First-principles data

Compound  Symmetry  System  measured  Method  Remark  Result
Mo$_{3}$Nb$_{2}$O$_{14}$  Imm2, #44  -  -  r2SCAN  -  high-frequency dielectric constant ε$_{∞}$ (r2SCAN) 5.20
Ti$_{8}$ON$_{4}$  P$\bar{4}$m2, #115  neutral N-site vacancy  -  r2SCAN  -  change in net magnetic moment per vacancy 0.00 μB
alpha-boron trioxide  -  -  volume = 9.05 Å³/atom (diffraction)  r2SCAN  -  average volume per atom 9 A^3/atom
Fe$_{2}$YSi$_{3}$  P$\bar{3}$m1, #164  -  -  r2SCAN  -  bulk modulus B 132 GPa
alpha-PbO2-type germania  Pbcn, #60  -  GeO2 (rutile, P42/mnm): band gap = 4.6 eV  G0W0 with spin-orbit coupling  -  theoretical energy gap 4.7 eV
Ti$_{7}$Al$_{2}$O$_{15}$  C2/m, #12  -  -  r2SCAN  the magnetic order is undecided  maximum on-site magnetic moment 0.40 μB; μ_0M_s 0.15 T; absolute DOS spin polarization at E$_{F}$ 89 %; energetic preference for ferromagnetism over the lowest-lying alternative ordering 2 meV per magnetic atom
Bi$_{2}$SnMg  I$\bar{4}$2d, #122  -  -  r2SCAN+rVV10  with most of the surface rearranged  particle elongation (Gibbs–Wulff construction) 1.11; flatness of the equilibrium crystal shape 1; relative area of the most exposed facet family in the Wulff construction 35 %; weighted surface energy of the Wulff shape 0.49 J m⁻²; formation energy of a 5 nm nanoparticle 0.113 eV atom⁻¹; degree of sphericity of the equilibrium crystal habit 0.96
Tm$_{3}$B$_{5}$O$_{12}$  Pmna, #53  interstitial H atom  -  r2SCAN  4f moments left out  interstitial hydrogen binding energy -2.93 eV; lattice volume expansion due to a single hydrogen interstitial 1.7 Å^3; total magnetic moment of the cell with one extra H atom relative to the pristine cell 1 μB
Mg16Sb8N23F  P1  (100) surface  -  r2SCAN  may be polar  surface energy per unit area 1.4 J m⁻²
GeSi$_{4}$H$_{2}$  P$\bar{3}$m1, #164  -  -  r2SCAN+D4  -  crystallographic density D$_{x}$ 2.46 g/cc; energy relative to competing phases 38 meV per atom
Pb$_{2}$K$_{2}$Te$_{3}$  C2/c, #15  -  -  r2SCAN+rVV10  -  magnetic moment 0.0 μ_B/atom
Nb$_{3}$Ag$_{2}$O$_{7}$F$_{3}$  Cc, #9  (010)-oriented surface  -  r2SCAN+rVV10  -  electron affinity (semilocal DFT) 5.03 eV; semilocal ionisation potential IP = E$_{vac}$ − E$_{V}$ 6.97 eV
FeCu$_{7}$Bi$_{24}$O$_{48}$  C2, #5  -  -  r2SCAN+U  -  heat of formation -1.2 eV atom⁻¹
NiTi(BO3)2  R-3  -  -  r2SCAN+U  -  average volume per atom 9 A^3/atom
CrMnCuO$_{4}$  P4$_{1}$22, #91  -  -  r2SCAN+U  -  bulk modulus B 179 GPa
CaBAsO$_{5}$  C2/c, #15  -  -  r2SCAN  -  average volume per atom 10 A^3/atom